Computed values

Compound & Space group & Case & Theory & Remark & Average volume per atom [Å³ per atom] & measured \\
\hline
CuCrNI & R3m & under 4 GPa pressure & rev-vdW-DF2 & not the ground state & 16.4 & - \\
indium aluminum antimonide In$_{2}$AlSb$_{3}$ & P3m1 & - & DFT-LDA & - & 31.9 & - \\
rock-salt GeSe & - & - & WC & - & 22.3 & GeSe (Pnma): volume 22.91 Å³/atom (diffraction) \\
BaSrSb$_{4}$O$_{12}$ & P2/m & uniaxially strained by +2.25% along [100] & GGA-PBEsol & - & 15.4 & - \\
intermetallic Co$_{2}$NiCu & R3m & (10-10)-plane biaxial strain: +1.6% & MACE-MPA-0 (machine-learned potential) & - & 11.4 & - \\
indium gallium oxide In$_{3}$GaO$_{6}$ & R3 & - & PET-MAD-S 1.6 (machine-learned potential) & - & 11.9 & - \\
In$_{3}$GaSbP$_{3}$ & R3m & (0001)-plane biaxial strain: -1% & r²SCAN & - & 26.1 & - \\
TaNb$_{2}$CN$_{2}$ & P-6m2 & - & GGA-PBEsol & - & 10.8 & - \\
hafnium zirconium titanium oxide Hf$_{2}$ZrTiO$_{8}$ & P-4m2 & (001)-plane biaxial strain: +2.4% & PET-OMAD-S (machine-learned potential) & - & 13.5 & - \\
2H-MoTe$_{2}$ & P6$_{3}$/mmc & (0001)-plane biaxial strain: -0.75% & optB88-vdW & - & 26.3 & unstrained MoTe2 (P63/mmc): volume 24.96 Å³/atom (diffraction) \\
sodium tantalum niobium oxide Na$_{2}$TaNbO$_{6}$ & C2 & - & r2SCAN+rVV10 & - & 13.2 & - \\
Ag4InGe & P-6m2 & - & GGA-PBE & - & 19.2 & - \\
NaCl-type BaSe & - & (001)-plane biaxial strain: +1.5% & PBE+D3(BJ) & - & 36.8 & unstrained BaSe (Fm-3m): volume 35.94 Å³/atom (diffraction) \\
orthorhombic La$_{2}$Ti$_{2}$O$_{7}$ & Cmc2$_{1}$ & - & GGA-PBE & - & 13.0 & La2Ti2O7 (P21): volume 12.65 Å³/atom (diffraction) \\
cobalt silicide CoSi$_{2}$ & I4/mmm & - & GGA-PBE & - & 12.0 & CoSi2 (Fm-3m): volume 12.87 Å³/atom (diffraction) \\
strontium tin titanium oxide Sr$_{2}$SnTiO$_{6}$ & Pmm2 & - & revPBE & - & 13.6 & - \\
CdI2-type HfSe$_{2}$ & - & (0001)-plane biaxial strain: -3% & PBE+D3(BJ) & - & 23.0 & - \\
TaNbN & Cm & - & GGA-PBE & - & 13.6 & - \\
face-centered cubic Pt & - & - & CHGNet 0.3.0 (machine-learned potential) & - & 15.7 & volume 15.09 Å³/atom (diffraction) \\
lead zirconium titanium oxide Pb$_{2}$ZrTiO$_{6}$ & Fm-3m & under 2.5 GPa pressure & GGA-PBE & - & 13.3 & - \\
strontium lead tin oxide Sr$_{2}$PbSnO$_{6}$ & P4/mmm & - & MACE-MPA-0 (machine-learned potential) & - & 14.9 & - \\
intermetallic Fe$_{2}$CoPd$_{2}$Ni & Amm2 & uniaxially strained by +3% along [010] & GGA-PBE & - & 13.0 & - \\
intermetallic In$_{3}$Sn & Cmmm & (010)-plane biaxial strain: +1.5% & GGA-PBE & - & 28.1 & - \\
GeHf$_{3}$O$_{8}$ & Pmmm & - & PET-OMAD-S (machine-learned potential) & - & 11.7 & - \\